Calculated properties

Calculations on trigonal Al4NAs2P (space group P3m1) with HISS yield a calculated electronic band gap of 1.0 eV.
Calculations on cubic ZrAuIn (space group F-43m) with DFT (r2SCAN) yield a lattice constant a of 6.470 angstrom, a density of 9.884 g/cm3, a mean NN distance of 2.802 angstrom, a distance from indium to the closest atom in its first coordination shell of 2.802 angstrom and a longest center-to-vertex distance in the In coordination polyhedron of 2.802 angstrom.
With hybrid DFT (HSE06), we obtain for HfZrO4 (space group Pc) a calculated electronic band gap of 5.4 eV.
With evGW@r2SCAN, we obtain for tetragonal indium arsenate (space group I4_1/a) a calculated min. direct gap of 4.383 eV.
Calculations on monoclinic ordered SnS0.5Se0.5Te (space group C2) with DFT (PBEsol) yield an average volume per atom of 31 Å^3/atom.
Calculations on tetragonal NiPtAl2 (space group P4/mmm) with hybrid DFT (HSE06) yield a frequency of the lowest Γ-point optical mode (negative values denote imaginary frequencies) of 94.73 cm^-1.
With WC, we obtain for monoclinic ordered Sn0.125Ge0.125Si0.75 (space group Pm) an average volume per atom of 22 Å^3/atom.
Calculations on tetragonal Y2ZnGa3Al4 (space group P-4m2) with PET-OMAD-S (machine-learned potential) yield a frequency of the lowest Γ-point optical mode (negative values denote imaginary frequencies) of -30.71 cm^-1.
With PBEsol+D3(BJ), we obtain for trigonal Pb3Ge2Si (space group P3m1) (cell parameters taken from Sn3Ge2Si) a D(E) averaged from about 0.2 eV below to about 0.2 eV above EF of 0.092 states/eV per atom.
With HSE06+D3(BJ), we obtain for monoclinic YLu2F3Br6 (space group C2/m) an incompressibility of 27 GPa.
Calculations on cubic ScRuCoIn (space group F-43m) with hybrid DFT (HSE06) yield a calculated electronic band gap of 0.0 eV.
With DFT (r2SCAN), we obtain for rhombohedral ordered In0.4Ga0.2Al0.4Sb (space group R3m) (external pressure of 0.5 GPa) a relative volume change of -0.976 %.
Calculations on hexagonal IrCu3 (space group P-6m2) with mBEEF yield a calculated electronic band gap of 0.0 eV.
With DFT-LDA, we obtain for orthorhombic zirconium germanate (space group Cmmm) (biaxially strained by +1.6% in the (010) plane, cell otherwise fixed) an E_strained − E_unstrained of 11.52 meV atom⁻¹ and a mean in-plane stress σ∥ (positive = tensile) of 10.11 GPa.
Calculations on hexagonal lithium peroxide (space group P6_3/mmc) (+4.5% [0001]/[11-20] shear strain) with DFT-LDA (remark: without LO-TO splitting) yield a highest optical phonon frequency at Γ of 851 cm^-1. When unstrained LiO (P63/mmc) is measured, the highest zone-centre phonon is 790 cm⁻¹ (powder, Raman).
With PET-OMat-S (machine-learned potential), we obtain for ScNiCuZn (space group F-43m) an elastic stiffness constant C44 of 23.71 GPa, a polycrystalline Poisson's ratio ν (Hill average) of 0.386, a longitudinal sound velocity vl (polycrystalline) of 4.683 km s⁻¹, a polycrystalline shear wave velocity of 2.018 km s⁻¹ and a Debye temperature (elastic) of 279.9 K.
Calculations on rhombohedral ordered Cd0.4Hg0.4Zn0.2Se (space group R3m) (under biaxial strain of -1.2% in the (10-10) plane) with DFT (r2SCAN) (remark: without LO-TO splitting) yield a highest optical phonon frequency at Γ of 223 cm^-1.
Calculations on tetragonal CaGeO2S (space group P4mm) with LAK yield an E_form of -2.1 eV per atom.
With DFT (PBEsol), we obtain for Ta2O5 (space group Cmmm) (+4.5% shear strain between [001] and [100]) an E_strained − E_unstrained of 5.475 meV atom⁻¹ and a shear component of the stress tensor of 2.814 GPa.
With DFT (r2SCAN), we obtain for monoclinic ordered Cs2SiAs1.5P0.5 (space group Cm) a static dielectric constant κ of 10.
Calculations on cubic Au3Ge (space group Pm-3m) with rSCAN yield a calculated electronic band gap of 0.0 eV.
Calculations on hexagonal Hf4ZnO2S (space group P-6m2) with MACE-MPA-0 (machine-learned potential) yield an incompressibility of 144 GPa.
With vdW-DF2, we obtain for orthorhombic RuAu3 (space group Cmmm) an average volume per atom of 19 Å^3/atom.
Calculations on YGaAl2N4 (space group P-42m) with DFT (PBEsol) yield a density of 4.505 g/cm3, a mean NN distance of 1.970 angstrom, a lattice constant a of 4.601 angstrom, a c of 4.678 angstrom and an average distance from the Y site to its 4 nearest neighbors of 2.172 angstrom.
With DFT (PBEsol), we obtain for orthorhombic KNa2P (space group Pmmn) a calculated min. direct gap of 0.289 eV.
Calculations on orthorhombic Y2InSi (space group Amm2) with DFT (PBEsol) yield an incompressibility of 78 GPa.
With GFN1-xTB (tight binding), we obtain for skippenite (Bi2Se2Te) (space group R-3m) (+3.6% shear strain between [1-100] and [11-20]) a frequency of the lowest Γ-point optical mode (negative values denote imaginary frequencies) of 46.07 cm^-1.
With DFT (r2SCAN), we obtain for tetragonal CdHg2SnTe4 (space group I-4) (cell parameters taken from CdHg2ZnTe4) (remark: without LO-TO splitting) a highest optical phonon frequency at Γ of 170 cm^-1.
Calculations on monoclinic Rb2Ag2ThS4 (space group C2/m) with DFT (PBEsol) yield a Debye temperature (elastic) of 212.1 K.
With SevenNet-l3i5 (machine-learned potential), we obtain for Zn2SnGeBi4 (space group I-4) an average volume per atom of 35 Å^3/atom.
Calculations on rhombohedral CaPd2Sn (space group R-3m) with DFT (PBEsol) (remark: without LO-TO splitting) yield a highest optical phonon frequency at Γ of 228 cm^-1.
With WC, we obtain for cubic distrontium germanide (space group Fm-3m) (remark: without LO-TO splitting) a highest optical phonon frequency at Γ of 119 cm^-1.